Calculated properties

Within AM05, SrSbBr in Fdd2 (fixed BaSbBr cell) (remark: doubtful: the gap is so narrow that the bands may be crossed or inverted) is found to have a calculated Eg^dir of 0.089 eV. SrCuO2 (strontium copper oxide) in Cmcm (-0.5% biaxial strain parallel to (001)) was studied in PBE, where its calculated VBM–CBM gap equals 0.0 eV. Experimentally, SrCuO2 (Cmcm) has an optical gap of 1.42 eV (roughly, for light polarised along the Cu–O chains, at 300 K, by optical absorption and photoreflectance, on a single crystal). Within PBE, CdMnSe2 (cadmium manganese selenide) in P3m1 is found to have a ΔEf of -0.5 eV atom⁻¹. Within PBE, ordered In0.5Ga0.5As in P3m1 is found to have an a-axis lattice constant of 4.211 angstrom, a lattice parameter c of 13.92 angstrom, a ρ of 5.198 g cm⁻³ and an average nearest-neighbor distance ⟨dNN⟩ of 2.556 angstrom. Within PBE, a sheet of TiVO4 (-0.8% biaxial strain in its plane) is found to have a vacuum work function of 6.4 eV. Ga3As2N in Cc (on the lattice of Ga3P2N) was studied in PBEsol, where its average electron effective mass equals 0.08 mₑ. Within PBE0, Mg3Pb5S7Se in R3m (-0.8% biaxial strain in the (0001) plane) is found to have a calculated Eg^dir of 1.802 eV. Within MACE-MPA-0 (machine-learned potential), ordered In0.75Ga0.25N in Pm (+1% [010] uniaxial strain) is found to have an E_strain of 0.712 meV per atom and a σ_uniaxial (tensile > 0) of 1.523 GPa. Within r²SCAN, Pb4Bi2PN in Amm2 is found to have a density of states N(E) averaged over approximately EF ± 0.2 eV of 0.470 states/eV per atom. lonsdaleite Ge (-2.25% [11-20] uniaxial strain, lateral dimensions fixed) was studied in PBEsol, where its average nearest-neighbor distance ⟨dNN⟩ equals 2.427 angstrom, its min. Ge–1NN distance equals 2.427 angstrom and its longest Ge bond length in the first coordination shell equals 2.457 angstrom. Zn3Sn5O8 in P4mm was studied in PBE+D3(BJ), where its calculated VBM–CBM gap equals 0.0 eV. Within PBE, ScCrO3 (scandium chromium oxide) in R3c ((0001)-layered antiferromagnetic order) is found to have a net spin moment of 0.0 μB/atom. Within PBEsol, Ga3PSb2 in Imm2 (-1.2% biaxial strain in the (010) plane) (remark: without LO-TO splitting) is found to have an ω_max(Γ) of 351 1/cm. NaSmNi4Si2 (sodium samarium nickel silicide) in P-6m2 was studied in PET-OMat-S (machine-learned potential) (remark: without LO-TO splitting), where its ω_max(Γ) equals 378 1/cm. ordered Ta0.5Nb0.5WS4 in Pm was studied in r²SCAN, where its density of states N(E) averaged over approximately EF ± 0.4 eV equals 0.499 states/eV per atom. Li8ZrO6 (lithium zirconium oxide) in R-3 was studied in PBEsol, where its directionally averaged hole effective mass (harmonic mean) equals 1.299 mₑ.